Simulation summary

Within DFT-PBE, MoAg (P21/m) is found to have a density of states within about 0.2 eV of the Fermi energy of 0.530 states/eV per atom.
Within DFT-PBEsol, tetragonal B1 In1 P2 (P-4m2) is found to have a C33 of 189.5 GPa, a C44 of 50.01 GPa, a Poisson's ratio (Voigt–Reuss–Hill average) of 0.296, an empirical Vickers hardness estimate of 7.136 GPa, a polycrystalline longitudinal elastic wave velocity v_l of 6.065 km s⁻¹ and a transverse wave speed c_T in a polycrystalline solid of 3.263 km s⁻¹.
tetragonal Ge1 Hf1 O4 (P-4m2) was studied in RPBE (remark: doubtful), where its hole conductivity effective mass (directional harmonic mean) equals 1.654 mₑ.
trigonal N2 Ta1 W1 (P3m1) (biaxially strained by +2% in the (11-20) plane) was studied in PET-OMat-S (machine-learned potential), where its volume equals 12.7 Å^3/atom.
hexagonal B1 Fe1 Nb1 (P-62m) was studied in DFT-PBEsol, where its ΔH_f equals -0.64 eV atom⁻¹.
orthorhombic B1 C2 P1 (P222_1) (-2.4% uniaxial deformation along [100]) was studied in PBE0@PBE, where its calculated energy gap equals 2.43 eV.
orthorhombic O4 V1 W1 (Cmmm) was studied in PET-OMat-S (machine-learned potential) (remark: doubtful: it relaxed to a cell whose proportions differ from the given one's by over 8%), where its G_Hill equals 81.82 GPa, its Young's modulus (Voigt–Reuss–Hill average) equals 217.4 GPa, its Poisson's ratio (Voigt–Reuss–Hill average) equals 0.328, its polycrystalline longitudinal elastic wave velocity v_l equals 6.664 km s⁻¹, its transverse wave speed c_T in a polycrystalline solid equals 3.369 km s⁻¹ and its Debye temperature from elastic constants equals 498.6 K.
monoclinic Ge1 N4 Pb2 Zr1 (Cm) (biaxially strained by -3% in the (100) plane) was studied in GLLB-SC, where its hole conductivity effective mass (directional harmonic mean) equals 0.769 mₑ.
Within DFT-PBE, orthorhombic O9 Te1 W2 (Cmmm) is found to have a ΔH_f of -1.66 eV atom⁻¹.
Within DFT-PBE, tetragonal Mo1 O6 Te1 (P4/mmm) is found to have a volume of 14.0 Å^3/atom.
Within HSE06@PBE, 19H-SiC (P3m1) (+3% uniaxial strain along [0001]) is found to have a calculated smallest direct gap of 4.115 eV. In the lab, unstrained SiC (3C, F-43m) shows a smallest direct gap of 6.0 eV (298 K).
Within TPSS, L10 MnGa (P4/mmm) (spins ferromagnetic) is found to have a calculated energy gap of 0.00 eV.
orthorhombic O1 Pt1 S1 (Cmmm) was studied in DFT-PBEsol, where its density of states within about 0.2 eV of the Fermi energy equals 0.659 states/eV per atom.
Within rev-vdW-DF2, h-BN (P6_3/mmc) (biaxially strained by -1% in the (0001) plane) is found to have a unit-cell parameter a of 2.487 Å, a c-axis lattice parameter of 6.574 Å, a density of 2.341 g/cm3, a mean nearest-neighbour distance of 1.436 Å, a shortest B nearest-neighbour distance of 1.436 Å and a largest B–ligand distance in the first coordination shell of 1.436 Å. In experiments on unstrained BN (hexagonal (h-BN), P63/mmc), a = 2.504, c = 6.66 Å. In experiments on unstrained BN (hexagonal, P63/mmc), the density is 2.2 g/cm³.
orthorhombic B2 Co1 Fe1 (Amm2) was studied in DFT (r2SCAN), where its magnetization M equals 0.27 Bohr magnetons per atom.
orthorhombic Ba1 O2 S2 Sr1 Zn2 (Amm2) was studied in hybrid DFT (HSE06), where its calculated energy gap equals 3.46 eV.
tetragonal Cl6 Cr1 Mn1 Tl2 (P4/mmm) (uniaxial ε_[100] = -3%, ε_⊥ = 0) was studied in DFT-PBE, where its magnetization M equals 0.90 Bohr magnetons per atom.
Within TPSS, tetragonal As1 Hg2 P1 Sr1 (P4mm) (remark: doubtful: it includes the strain energy of another functional's geometry) is found to have a ΔH_f of -0.28 eV atom⁻¹.
Within DFT-PBEsol, GaAlO3 (Cm) (-1.6% biaxial strain in the (100) plane) is found to have a calculated smallest direct gap of 3.382 eV. Experiment gives GaAlO3 (alloy, R-3c) a band gap of 6.45 eV (film, XPS energy-loss onset).
monoclinic Be5 Hg1 Te6 (Cm) was studied in DFT-PBEsol, where its volume equals 23.9 Å^3/atom.
Within PBE+D3(BJ), hexagonal S2 Se2 V1 W1 (P-6m2) is found to have a magnetization M of 0.14 Bohr magnetons per atom.
Within DFT-PBE, orthorhombic YAlO3 is found to have a ΔH_f of -3.34 eV atom⁻¹. Experimentally, it has a formation enthalpy of -1813.4 kJ/mol (perovskite, 298 K).
Within PBE+U, PbFCl (F-43m) is found to have a volume of 24.0 Å^3/atom. Measurements on PbFCl (P4/nmm) find a volume of 20.32 Å³/atom (diffraction).
Within WC, tetragonal Ruddlesden-Popper Sr3Hf2O7 is found to have a calculated energy gap of 3.59 eV.